First-principles data

compound & space group & system & method & remark & top zone-centre optical mode [1/cm] & observed \\
\hline
Sb2NAs & P-4m2 & - & DFT (PBE) & without LO-TO splitting & 300 & - \\
δ-titanium(II) hydride & No. 225 & - & PET-OMat-S (machine-learned potential) & without LO-TO splitting & 1274 & - \\
SnZrNb$_{2}$S$_{8}$ & No. 156 & - & GFN1-xTB (tight binding) & doubtful: it relaxed to a cell whose proportions differ from the given one's by over 8%; without LO-TO splitting & 364 & - \\
WMo$_{2}$N$_{3}$ & No. 12 & - & PET-MAD-S 1.6 (machine-learned potential) & without LO-TO splitting & 599 & - \\
HfTaGe2 & P4/mmm & - & DFT (PBEsol) & without LO-TO splitting & 261 & - \\
wurtzite ZnO & P63mc & +1.6% uniaxial strain along [1-100] & DFT (PBE) & without LO-TO splitting & 504 & ZnO (P63mc): highest zone-centre phonon = 552 cm⁻¹ (the silent B1 mode, at 10 K, by inelastic neutron scattering, on a single crystal) \\
AlBiO$_{2}$Te & No. 107 & - & MACE-MPA-0 (machine-learned potential) & without LO-TO splitting & 531 & - \\
TaNbCN & P3m1 & -3.6% biaxial strain in the (10-10) plane & DFT (PBEsol) & without LO-TO splitting & 700 & - \\
ordered Sr$_{0.2}$Ca$_{0.8}$S & No. 166 & - & PET-OMAD-S (machine-learned potential) & without LO-TO splitting & 334 & - \\
ordered Nb$_{0.5}$Ta$_{0.5}$C & No. 187 & - & PET-OMat-S (machine-learned potential) & without LO-TO splitting & 651 & - \\
Co$_{4}$B$_{3}$ & No. 15 & - & MACE-MPA-0 (machine-learned potential) & without LO-TO splitting & 722 & - \\
YTiAl$_{2}$O$_{6}$ & No. 146 & - & MACE-MPA-0 (machine-learned potential) & without LO-TO splitting & 686 & - \\
TiRuO$_{4}$ & No. 113 & - & r2SCAN meta-GGA & without LO-TO splitting & 747 & - \\
ordered ZnS$_{0.5}$Se$_{0.5}$ & No. 156 & uniaxially strained by +1.5% along [11-20] & Stillinger-Weber (force field) & without LO-TO splitting & 444 & - \\
zirconium chloride & No. 13 & uniaxially strained by -3% along [100] & PBE+D3(BJ) & without LO-TO splitting & 397 & - \\
Cs$_{2}$PbSnCl$_{6}$ & No. 123 & - & MACE-MPA-0 (machine-learned potential) & without LO-TO splitting & 253 & - \\